At the HSE03 level, CdTlAs<sub>3</sub>O<sub>6</sub> (R3) shows a calculated direct band gap of 3.825 eV.
According to HSE06, yttrium niobate (P2/c) has a calculated direct band gap of 5.325 eV and a hole conductivity effective mass (directional harmonic mean) of 1.678 m0. In the lab, YNbO4 (C2/c) shows a band gap of 4.4 eV (transmittance).